1. Ba₂Si₃O₈ (P2₁/c): r2SCAN average volume per atom 16 Å³/atom [observed: volume = 15.64 Å³/atom (diffraction)]
2. Na₄HgTe₂ (P4/mmm): r2SCAN average volume per atom 30 Å³/atom